With DFT (PBEsol), we obtain for Mg₂Pb₃S₄Se in Imm2 an electron effective mass m* of 0.26 mₑ.
With DFT (PBEsol), we obtain for Fe₄O₃S₃ in R32 (at p = 5 GPa) (remark: not the ground state) an electronic density of states near the Fermi level (within about 0.2 eV) of 0.679 states/eV per atom, a spin polarisation near the Fermi level of -87.95 % and a maximum atom-resolved spin moment of 1.229 Bohr magnetons.
Calculations on CuAlAsCl in R3m with DFT (r2SCAN) (remark: doubtful: it includes the strain energy of another functional's geometry) yield a formation energy from the elements of -0.6 eV/atom.
Calculations on the gallium aluminum arsenide Ga₂AlAs₃ in Imm2 (-1% biaxial strain parallel to (001)) with HSE06@PBE yield a calculated energy band gap of 1.8 eV.
With PBE+D3(BJ), we obtain for Ta2ReMoS8 in Pmm2 an electronic density of states near the Fermi level (within about 0.4 eV) of 0.499 states/eV per atom.
Calculations on MgSiAs₂ in Pna2₁ with MACE-MPA-0 (machine-learned potential) yield a lowest Γ-point phonon frequency excluding acoustic modes (imaginary reported as negative) of 60.58 1/cm.
With PBE+rVV10L, we obtain for the lutetium lanthanum aluminum oxide Lu₂LaAlO₆ in I4/m (remark: doubtful) a directionally averaged hole effective mass (harmonic mean) of 1.543 mₑ.
Calculations on V₈CN in P4/mmm (at p = 3 GPa) with DFT (PBE) yield an electronic density of states near the Fermi level (within about 0.2 eV) of 1.278 states/eV per atom.
With DFT (PBEsol), we obtain for Ga4As3Bi in Pmm2 a volumetric mass density of 5.990 g cm⁻³, a ⟨dNN⟩ of 2.488 Å, an a of 4.110 Å, a cell parameter along the b axis of 8.246 Å, a lattice constant c of 5.829 Å and a ⟨d⟩ from the Bi site to its 4 NNs of 2.673 Å.
With MACE-MPA-0 (machine-learned potential), we obtain for Pd4Ni3 in R-3m a formation energy from the elements of 0.1 eV/atom.
Calculations on the barium chromium oxide BaCrO₂ in P4/mmm (-2% biaxial strain parallel to (001)) with DFT (PBE) yield an average volume per atom of 15 Å³ per atom.
Calculations on the nickel zinc oxide NiZn₅O₆ in P3m1 ((0001) plane strained biaxially by +2%, remaining dimensions unchanged) with DFT (PBEsol) yield a ⟨dNN⟩ of 1.987 Å, a minimum distance from Zn to its nearest neighbors of 1.994 Å and a maximum distance from Zn to its first-shell neighbors of 2.023 Å.
Calculations on the iridium molybdenum nickel silicide IrMoNi₂Si₄ in Pm with DFT (PBEsol) yield a ⟨d⟩ from the Mo site to its 10 NNs of 2.643 Å.
Calculations on GaAl₂N₂P in P2₁ with DFT (PBE) yield a minimum distance from P to its nearest neighbors of 2.333 Å and a maximum distance from P to its first-shell neighbors of 2.363 Å.
With revPBE+D3(BJ), we obtain for the copper zinc tin oxide Cu₂ZnSnO₄ in P4mm (at p = 4 GPa) an electronic density of states near the Fermi level (within about 0.2 eV) of 0.270 states/eV per atom.
Calculations on Pb2ZrTiO6 in I4mm with rSCAN yield a calculated minimum direct band gap of 3.152 eV.
With rSCAN, we obtain for CuAlCr4S8 in F-43m a magnetic moment of 0.9 μ_B/atom.
Calculations on NbMoV2Se8 in Pmmm with DFT (PBE) (remark: doubtful) yield a maximum atom-resolved spin moment of 1.016 Bohr magnetons.
Calculations on the cadmium aluminum oxide Cd₃Al₂O₆ in R3m with DFT (PBEsol) yield an average volume per atom of 12 Å³ per atom.
With DFT (r2SCAN), we obtain for LiNbS3 in R3c a calculated energy band gap of 1.0 eV.
Calculations on ordered Ge₀.₅Si₂.₅N₄ in I4̄ (+4.5% biaxial strain parallel to (100)) with DFT (PBEsol) yield a static k value of 10.
With DFT (PBEsol), we obtain for the molybdenum vanadium nitride MoVN₂ in P4/mmm (at p = 10 GPa) an a of 2.943 Å, a lattice constant c of 4.159 Å, a volumetric mass density of 8.065 g cm⁻³, a ⟨dNN⟩ of 2.079 Å, a minimum distance from V to its nearest neighbors of 2.079 Å and a maximum distance from V to its first-shell neighbors of 2.081 Å.
Calculations on cubic CsO₄Cl (ε_[110] = -0.5%, uniaxial) with DFT-LDA (remark: doubtful) yield a directionally averaged hole effective mass (harmonic mean) of 2.614 mₑ.
With PBE+D3(BJ), we obtain for SiO₂ in I4/mcm an average volume per atom of 13 Å³ per atom. In experiments on SiO2 (P3221), the volume is 12.54 Å³/atom (diffraction).
Calculations on BaNiOSe in Cmcm with DFT (PBEsol) yield an electronic density of states near the Fermi level (within about 0.2 eV) of 0.756 states/eV per atom.
With DFT (r2SCAN), we obtain for the cadmium mercury zinc sulfide CdHgZnS₃ in P3m1 an average volume per atom of 24 Å³ per atom.
Calculations on the platinum germanide PtGe in P6₃/mmc with DFT (PBE) yield a formation energy from the elements of -0.4 eV/atom. Experimentally, PtGe (Pnma) has a formation enthalpy of -90.79 kJ/mol (direct synthesis calorimetry).
With PET-OMat-S+D3(BJ) (machine-learned potential), we obtain for ScAgBr4 in P2/m a lowest Γ-point phonon frequency excluding acoustic modes (imaginary reported as negative) of 38.60 1/cm.
With revTPSS, we obtain for α-MnTe (remark: not the ground state; doubtful: it includes the strain energy of another functional's geometry) a formation energy from the elements of -0.1 eV/atom. In experiments on MnTe (P63/mmc), the formation enthalpy is -108.7 kJ/mol (powder, 298 K, EMF with liquid electrolyte).
With DFT (r2SCAN), we obtain for ordered AlP₀.₅As₀.₅ in R3m (at p = 6 GPa) an average volume per atom of 20 Å³ per atom.
Calculations on CrSeO₄ in C2/c with DFT (PBEsol) yield an average volume per atom of 15 Å³ per atom.
With DFT (PBE), we obtain for the barium carbide Ba₃C in P6₃/mcm (-1% biaxial strain parallel to (0001)) an a of 7.701 Å, a lattice constant c of 7.374 Å, a volumetric mass density of 3.718 g cm⁻³, a ⟨dNN⟩ of 2.814 Å, a minimum distance from Ba to its nearest neighbors of 2.814 Å and a maximum distance from Ba to its first-shell neighbors of 2.814 Å.